Computed values

Crystal & Space group & Case & Theory & Remark & Result & lab value \\
\hline
Fr2MnCl6 & Fm-3m, cubic & - & DFT-r2SCAN & - & net magnetic moment μ 0.33 μB/atom & - \\
BaSrLa2I10 & C2 & - & DFT-PBEsol & - & hole effective mass m_h* harmonically averaged over directions 0.591 m₀; maximum zone-centre vibrational frequency of the computational cell 142.7 cm-1 & - \\
15R-ZnS & R3m & -1.5% uniaxial strain along [1-100] & DFT-r2SCAN & - & lowest optical phonon frequency at Γ (imaginary shown as negative) 48.78 cm-1; ε_∞ (isotropic average) 5.397; orientationally averaged refractive index in the long-wavelength limit 2.323 & unstrained ZnS (phase not stated): electronic permittivity 5.1, refractive index 2.36 (Ag-activated scintillator) \\
1T-palladium diselenide & - & -2% strain applied along the [0001] axis & rev-vdW-DF2 & - & lowest optical phonon frequency at Γ (imaginary shown as negative) 115.1 cm-1 & - \\
ordered Mg0.5Zn0.5O & P-4m2, tetragonal & - & DFT-r2SCAN & - & excess enthalpy over a mechanical mixture of F-43m ZnO and F-43m MgO -11.73 meV per atom & - \\
TiTaNiAu & P4mm, tetragonal & - & DFT-HSE06 & - & mean density of states in a window of roughly ±0.2 eV centred on E_F 0.360 states/eV per atom; average Fermi velocity 5.670 10⁵ m/s & - \\
Sr2TeBr2 & R-3m, rhombohedral & +2.25% strain applied along the [0001] axis & DFT (LDA) & without LO-TO splitting & highest Γ-point phonon frequency 163 cm-1 & - \\
MoCo2 & Cmcm & at 20 GPa & DFT-HSE06 & - & mean density of states in a window of roughly ±0.2 eV centred on E_F 0.554 states/eV per atom & - \\
Be2PN3 & Cmc21 & - & DFT-r2SCAN & - & bulk modulus K 230 GPa & - \\
La4SeO3 & Pm-3m, cubic & - & DFT-PBEsol & - & volume per atom 19.8 A^3/atom & - \\
CsTlCu2Br2Cl2 & C2, monoclinic & - & DFT-HSE06 & doubtful: it relaxed to a cell whose proportions differ from the given one's by over 8% & E_f -1.07 eV/atom & - \\
Fr2Na3Br5 & C2/m, monoclinic & - & DFT-r2SCAN & - & unit-cell parameter a 16.24 Å; unit-cell parameter b 4.706 Å; length of lattice vector c 11.53 Å; ρ_calc 4.189 g cm⁻³; avg. NN distance r_NN 3.068 Å; β (conventional cell) 124.7 deg & - \\
LuGaO3 & Imma, orthorhombic & keeping the LuAlO3 lattice & DD-PBE0 & - & calculated energy band gap 6.65 eV & - \\
sodium manganese(III) oxide & P2/c, monoclinic & - & DFT-HSE06 & - & net magnetic moment μ 0.00 μB/atom & - \\
YGe3 & Cmcm, orthorhombic & (010) in-plane biaxial strain of +2.4%, no out-of-plane cell relaxation & DFT-PBEsol & - & avg. NN distance r_NN 2.636 Å; minimum distance from Y to its nearest neighbors 2.980 Å; distance from Y to its farthest first-shell neighbor 3.244 Å & - \\
zinc indium selenide & P-42m, tetragonal & +1% (001) biaxial strain & r2SCAN+D4 & - & volume per atom 27.2 A^3/atom & unstrained ZnIn2Se4 (I-4): volume 26.60 Å³/atom (diffraction) \\
La3LuSe4F4 & Imm2, orthorhombic & - & DFT-HSE06 & - & volume per atom 25.3 A^3/atom & - \\
Zn2GeSiAs4 & I-4 & - & DFT-HSE06 & - & effective mass of electrons 0.18 m₀ & - \\
Y4InZn & P4/mmm, tetragonal & - & DFT-PBEsol & - & bulk modulus K 54 GPa & - \\
ScSbSe & P4/nmm & +4.5% uniaxial strain along [001] & MACE-MPA-0 (machine-learned potential) & - & volume per atom 25.0 A^3/atom & - \\
InGaTe3 & Cmc21, orthorhombic & - & SCAN+rVV10 & - & volume per atom 32.1 A^3/atom & - \\
Sr2LaCu & P4mm, tetragonal & keeping the Ca2LaCu lattice & DFT-r2SCAN & - & in-plane ρ_0 × λ (⊥ c) 17.68 10⁻¹⁶ Ω m²; out-of-plane (c-axis) ρλ product 21.38 10⁻¹⁶ Ω m² & - \\
Bi2SSe2 & C2/m, monoclinic & - & HSE06+D3(BJ) & - & calculated minimum direct band gap 1.463 eV & - \\
ScTiO & P4/nmm, tetragonal & - & SevenNet-0 (machine-learned potential) & - & lowest optical phonon frequency at Γ (imaginary shown as negative) 16.55 cm-1 & - \\
Zn8SO7 & P3m1, trigonal & - & DFT-HSE06 & - & volume per atom 12.8 A^3/atom & - \\
Hf2NbTiN4 & Pmm2 & - & optB86b-vdW & - & mean density of states in a window of roughly ±0.2 eV centred on E_F 0.358 states/eV per atom & - \\
Co3ZnC & Pm-3m, cubic & - & MACE-MPA-0 (machine-learned potential) & without LO-TO splitting & highest Γ-point phonon frequency 549 cm-1 & - \\
ordered Sn0.125Si0.875 & P-4m2, tetragonal & -1% (001) biaxial strain & DFT-r2SCAN & - & strain perpendicular to the (001) plane 0.752 % & - \\
Cu3AsS4 & Pmn21, orthorhombic & -0.5% (100) biaxial strain & HSE12s & - & calculated energy band gap 1.69 eV & unstrained Cu3AsS4 (Pmn21): band gap 1.24 eV \\
BaAu2SnO2Se2 & C2, monoclinic & - & DFT-PBEsol & - & effective mass of electrons 0.45 m₀ & - \\
Au5Al3 & Cmmm, orthorhombic & - & vdW-DF-cx & - & mean density of states in a window of roughly ±0.2 eV centred on E_F 0.230 states/eV per atom & - \\
chromium ditelluride & Pa-3, cubic & - & r2SCAN+rVV10 & - & volume per atom 24.7 A^3/atom & - \\